{"compound": "In4S3Se", "space_group": "Pm, no. 6", "method": "PET-MAD-S 1.6+D3(BJ) (machine-learned potential)", "isotropic shear modulus μ (Hill approximation) [GPa]": 21.14, "isotropic Young's modulus in the Voigt–Reuss–Hill (VRH) scheme [GPa]": 52.52, "frequency of the highest optical mode at Γ in the computed cell [cm-1]": 326.1, "InS–InSe mixing energy (Pnnm endmembers as reference) [meV atom⁻¹]": 4.540, "polycrystalline Poisson's ratio ν (Hill average)": 0.242, "longitudinal wave velocity of the polycrystalline aggregate [km s⁻¹]": 3.402}
{"compound": "ZnSiCl6", "system": "sheet", "method": "DFT-r2SCAN", "directional harmonic mean hole mass ⟨1/m_h*⟩⁻¹ [m_0]": 1.912}
{"compound": "TaCo2", "space_group": "R-3m", "system": "neutral Co vacancy (site 2 of 2), under +1% of biaxial strain in the (111) plane, 24-atom cell", "method": "DFT-r2SCAN", "mean density of states in a window of roughly ±0.4 eV centred on E_F [states/eV per atom]": 1.138, "spin polarization near the Fermi level [%]": -4.90, "largest on-site spin moment [μB]": 1.587}
{"compound": "Ge3Si2Sn", "space_group": "I-4m2, no. 119", "system": "tin-site indium, 1 in every 5 substituted", "method": "DFT-PBEsol", "lattice constant a [angstrom]": 4.022, "cell length c [angstrom]": 17.47, "mean dopant–neighbour distance over the 4 closest atoms [angstrom]": 2.579, "relative change in volume per atom [%]": -0.074}
{"compound": "Bi2S3", "system": "sheet", "method": "HSE06@PBE", "electron affinity [eV]": 4.3}
{"compound": "As2Ga2InP", "space_group": "Imm2, no. 44", "method": "DFT-PBE", "formation energy from the elements [eV per atom]": -0.3}
{"compound": "Pb3ZrTi2O9", "space_group": "Pmm2", "system": "neutral Zr-on-Pb antisite (site 1 of 2), 30-atom cell", "method": "DFT-r2SCAN", "M_tot per cell [μB]": 0.001, "largest on-site spin moment [μB]": 0.420}
{"compound": "BaC4N4S4Sr", "space_group": "C2, no. 5", "method": "DFT-PBEsol", "formation energy from the elements [eV per atom]": -0.5}
{"compound": "As2Ga5P3", "space_group": "R3m, no. 160", "method": "HSE03", "calculated band gap [eV]": 1.6, "experiment": "GaAs0.4P0.6 (alloy, F-43m): band gap 2.1 eV (300 K)"}
{"compound": "rutile magnesium difluoride (0 0 1) surface", "system": "7.7 Å slab", "method": "SevenNet-0 (machine-learned potential)", "surface energy per unit area [J m-2]": 1.0}
{"compound": "MoS2Se2V", "space_group": "P3m1, no. 156", "system": "neutral selenium monovacancy (next to 3 V), 24-atom simulation cell", "method": "PBE+D3(BJ)", "mean density of states in a window of roughly ±0.4 eV centred on E_F [states/eV per atom]": 0.274, "M_tot per cell [μB]": 0.000, "largest on-site spin moment [μB]": 0.001}
{"compound": "D024 HfPd3", "space_group": "P63/mmc", "method": "DFT (LDA)", "mean density of states in a window of roughly ±0.4 eV centred on E_F [states/eV per atom]": 0.152}